At the DFT (PBE) level, a sheet of SnSe shows an E_vac − E_CBM of 3.46 eV. According to DFT (PBE), Ge2Sn2S3Te (space group Pmmm) has a volume of 24.4 Å3/atom. At the revTPSS level, PdAu2Sn (space group P3m1) (at 8 GPa) shows a theoretical E_gap of 0.00 eV. At the DFT-LDA level, GaScBN3 (space group Amm2, orthorhombic) (remark: doubtful: it includes the strain energy of another functional's geometry) shows a formation energy of -0.82 eV per atom. According to RPBE, copper selenate (CuSeO4) (space group Cmcm, orthorhombic) has a volume of 13.2 Å3/atom. According to PET-OMAD-S (machine-learned potential), ordered Sc0.25Ga0.5Al0.25N (space group P3m1, trigonal) (remark: without LO-TO splitting) has a top zone-centre optical mode of 760 cm⁻¹. According to r2SCAN meta-GGA, CeScSi-type GdTiGe (-3% biaxial strain in the (001) plane, other dimensions held) has a density of states within about 0.2 eV of the Fermi energy of 0.354 states/eV per atom, a spin polarisation near the Fermi level of 23.46 % and a largest local magnetic moment (spin contribution) of 7.049 Bohr magnetons. According to revTPSS, ordered PbS0.2Te0.8 (space group I4/mmm, tetragonal) has a theoretical lowest direct bandgap of 0.533 eV. According to DFT (PBE), lithium nickel oxide (LiNiO2) (space group P4/mmm, tetragonal) (+1.5% biaxial strain in the (110) plane, other dimensions held) has a density of states within about 0.2 eV of the Fermi energy of 0.730 states/eV per atom, a ⟨vF⟩ of 3.355 10⁵ m/s, a spin polarisation near the Fermi level of -14.80 %, a largest local magnetic moment (spin contribution) of 0.195 Bohr magnetons and an elastic strain energy of 4.345 meV per atom. According to optB88-vdW, NbCd (space group Pmma, orthorhombic) (-0.5% biaxial strain in the (001) plane) has a density of states within about 0.2 eV of the Fermi energy of 0.806 states/eV per atom and a ⟨vF⟩ of 3.799 10⁵ m/s. At the revPBE level, Cu2ScGaO4 (space group P-31m) (remark: doubtful: it includes the strain energy of another functional's geometry) shows a ΔE relative to the P-3m1 configuration of 5.450 meV per atom. At the HSE06@PBE level, Cs2LiInCl6 (space group P4/mmm, tetragonal) (+0.8% biaxial strain in the (001) plane) shows a theoretical lowest direct bandgap of 2.559 eV. According to DFT-LDA, Al3BN4 (space group P-43m) has a minimum optical phonon frequency ω_min at the Γ point (imaginary modes negative) of 338.7 cm⁻¹ and an ε∞ (isotropic average) of 4.775. At the r²SCAN+D3(BJ) level, ordered Sb2Se0.75Te0.25 (space group P3m1, trigonal) shows a formation energy of -0.09 eV per atom. At the r2SCAN meta-GGA level, YAlGa6N8 (space group C2/m, monoclinic) shows a calculated density of 6.694 g/cm3, an average distance from each atom to its closest neighbor of 2.041 angstrom, a lattice constant a of 9.444 angstrom, a b-axis lattice constant of 4.444 angstrom, a length of lattice vector c of 8.560 angstrom and a conventional unit cell angle β of 116.8 degrees. According to rev-vdW-DF2, MnVN2Br2 (space group P-6m2, hexagonal) has a density of states within about 0.2 eV of the Fermi energy of 0.489 states/eV per atom, a spin polarisation near the Fermi level of 33.02 % and a largest local magnetic moment (spin contribution) of 4.193 Bohr magnetons. According to GFN1-xTB (tight binding), Pt (space group Fm-3m) has a volume of 17.3 Å3/atom. In the lab, it shows a volume of 15.09 Å³/atom (diffraction). At the r2SCAN meta-GGA level, PdAu3Sn (space group P3m1, trigonal) (-2.25% biaxial strain in the (0001) plane) shows a lattice constant a of 4.382 angstrom, a length of lattice vector c of 5.831 angstrom, a calculated density of 13.98 g/cm3, an average distance from each atom to its closest neighbor of 2.721 angstrom, a min. Sn–1NN distance of 2.745 angstrom and a largest Sn–ligand distance in the first coordination shell of 3.280 angstrom. At the DFT (PBE) level, Fe3NiP4 (space group Pm, monoclinic) (+3% uniaxial strain along [100]) shows a density of states within about 0.2 eV of the Fermi energy of 0.461 states/eV per atom. According to r2SCAN meta-GGA, Hf3Al3C5 (space group P6_3/mmc, hexagonal) (+2% biaxial strain in the (10-10) plane) has a length of lattice vector c of 27.90 angstrom, a calculated density of 8.376 g/cm3, an average distance from each atom to its closest neighbor of 2.130 angstrom, a min. C–1NN distance of 1.920 angstrom, a largest C–ligand distance in the first coordination shell of 2.380 angstrom and a relative change in the (10-10) interplanar spacing of -0.899 %. According to DFT-LDA, TiSnS4 (space group P-3m1, trigonal) has a minimum optical phonon frequency ω_min at the Γ point (imaginary modes negative) of 35.66 cm⁻¹. At the MACE-MPA-0 (machine-learned potential) level, ErFeNiSi2 (space group I-4m2, tetragonal) shows an elastic stiffness coefficient c44 of 79.48 GPa. According to optB88-vdW, BiSbSeTe2 (space group Cm, monoclinic) (-1% biaxial strain in the (001) plane) has a theoretical E_gap of 0.19 eV. According to MACE-MPA-0 (machine-learned potential), MnGe3Se3Te (space group P4/mmm) (remark: not the ground state) has a formation energy of -0.20 eV per atom. According to DFT (PBEsol), chromium nitride (CrN) (space group P6_3mc, hexagonal) has a formation energy of -0.75 eV per atom. In the lab, CrN (Fm-3m) shows a formation enthalpy of -123 kJ/mol (298 K). At the r2SCAN meta-GGA level, MgZnO2 (space group Cm) (remark: doubtful) shows an orientationally averaged effective hole mass (harmonic average) of 0.983 m0. At the DFT (PBEsol) level, manganese sulfide (MnS) (space group R-3m, rhombohedral) shows a volume of 15.9 Å3/atom. Measurements on MnS (F-43m) find a volume of 21.95 Å³/atom (diffraction). At the rev-vdW-DF2 level, ordered Sn2.5Ge0.5C2 (space group R3m, rhombohedral) shows a density of states within about 0.2 eV of the Fermi energy of 0.333 states/eV per atom. At the SevenNet-0 (machine-learned potential) level, FeCoB2 (space group Pmn2_1, orthorhombic) (-1.5% biaxial strain in the (010) plane) shows a volume of 7.8 Å3/atom. At the DFT (PBE) level, AlSbP2Cl2 (space group P2/m, monoclinic) shows a density of states within about 0.2 eV of the Fermi energy of 0.252 states/eV per atom. According to DFT (PBE), ordered Sr0.5Ca0.5TiO3 (space group Cmmm, orthorhombic) (+2% biaxial strain in the (001) plane, other dimensions held) has an elastic strain energy of 9.931 meV per atom and a mean in-plane stress σ∥ (positive = tensile) of 6.787 GPa. According to revTPSS, In3Ga3WO12 (space group R3, rhombohedral) has an orientationally averaged effective hole mass (harmonic average) of 5.452 m0.